Calculated properties

| Compound | Space group | Case | Theory | Remark | V/N [Å^3/atom] | expt. |
|---|---|---|---|---|---|---|
| V3MnO8 | Cm | - | PBEsol | - | 11.1 | - |
| YRuIr | Imma | -2.4% (001) biaxial strain | PET-MAD-S 1.6 (machine-learned potential) | - | 17.5 | - |
| TaPtGe | P21/m | - | r2SCAN+SOC | - | 16.2 | - |
| Ba2MgB2O6 | R-3m | - | WC | - | 12.3 | volume = 12.38 Å³/atom (diffraction) |
| C3Se8 | P-1 | - | MACE-MPA-0+D3(BJ) (machine-learned potential) | doubtful: it relaxed to a cell whose proportions differ from the given one's by over 8% | 24.2 | - |
| IrAl8 | I4/mmm | -1.5% biaxial strain in the (110) plane | r2SCAN | - | 14.9 | - |
| In4GaSb2As3 | Cm | -1% biaxial strain in the (100) plane | GAM | - | 32.1 | - |
| Cu4As6N12O | I-43m | at 9 GPa | PET-OMat-S (machine-learned potential) | - | 12.3 | - |
| WTiMo2O8 | Cm | - | PET-OMat-S (machine-learned potential) | - | 13.8 | - |
| Ba2TaTiO6 | P4/mmm | - | r2SCAN | - | 13.3 | - |
| D0a NbPt3 | - | -1% (001) biaxial strain | PBEsol | - | 15.2 | unstrained NbPt3 (P21/m): volume = 15.35 Å³/atom (diffraction) |
| Fe4CoNi15 | P4/mmm | -3% uniaxial strain along [110] | MEAM (force field) | - | 11.0 | - |
| Zr2SnSSe5 | Cm | -0.8% (001) biaxial strain | PET-MAD-S 1.6+D3(BJ) (machine-learned potential) | - | 25.0 | - |
| A15 V3Pt | Pm-3n | -2% (001) biaxial strain | r2SCAN | - | 13.4 | unstrained V3Pt (Pm-3n): volume = 13.89 Å³/atom (diffraction) |
| VMnAl2 | P4/mmm | -3% (001) biaxial strain | SevenNet-0 (machine-learned potential) | - | 13.7 | - |
| CrAs2Se6 | R3 | - | rev-vdW-DF2 | - | 25.8 | - |